zinc blende ZnS, -1% (111) biaxial strain; Stillinger-Weber (force field); mean atomic volume 19.6 Å3/atom; vs experiment: unstrained ZnS (F-43m): volume 20.51 Å³/atom (diffraction)
ordered Sn0.25Ge0.75O2 (space group No. 12); PBE; harmonic mean of the directional hole effective masses 1.410 m₀
TiPtSe4 (space group P2/m), at 2 GPa; LDA; calculated band gap 0.00 eV
alpha-aluminum fluoride; LDA (remark: doubtful: it relaxed to a cell whose proportions differ from the given one's by over 8%); isotropic shear modulus μ (Hill approximation) 72.80 GPa; Young's modulus (Voigt–Reuss–Hill average) 155.3 GPa; C11 131.1 GPa; C12 -31.44 GPa; C13 53.29 GPa; C33 214.5 GPa
potassium cadmium trichloride (space group No. 221); vdW-DF-C09 (remark: without LO-TO splitting); highest-frequency Γ mode without LO–TO splitting 271 1/cm
AuGaTe2 (gold gallium telluride) (space group No. 166); PBE; lattice constant a 4.154 Å; cell length c 20.03 Å; D_calc 8.683 g/cm³; avg. NN distance rNN 2.916 Å; min. Au–1NN distance 2.910 Å; longest Au bond length in the first coordination shell 2.910 Å
cubic lead titanate (space group No. 221), Pmmm initial structure; PBEsol; calculated lowest direct bandgap 1.607 eV
Ti3AuC (space group Pm-3m); optB88-vdW; formation energy from the elements -0.72 eV atom⁻¹